La2Fe2CoPtB4 [C222], +1.5% uniaxial strain along [001] by r²SCAN → computed band gap 0.0 eV
MgZrNi2 [P4/mmm], P4/mmm order with 67% unlike pairs by PET-OMat-S (machine-learned potential) → volume 15 Å³ per atom
Cr2N [I4_1/amd] by LDA → volume 9 Å³ per atom; vs experimental value: Cr2N (P-31m): volume 9.97 Å³/atom (diffraction)
C12H8Br2CuN4 [P-1] by vdW-DF-cx (remark: doubtful: the run may have ended in a false, metastable or unconverged electronic or spin state) → magnetic moment 0.0 μB per atom
PtNi [Pmmn], +2% uniaxial strain along [001] by PBEsol → longest distance from Pt to its first shell of neighbours 2.818 Å, mean transverse strain -0.777 %
MgCo2AsP [Cm] by PET-OMat-S (machine-learned potential) → bulk modulus 123 GPa
CuAu-ordered CuInS2, -0.8% biaxial strain in the (001) plane by r2SCAN+D3(BJ) → volume 21 Å³ per atom; vs experimental value: unstrained CuInS2 (I-42d): volume 21.20 Å³/atom (diffraction)
Ti2W5 [C2/m], -1.6% uniaxial strain along [010] by EAM (force field) → volume 16 Å³ per atom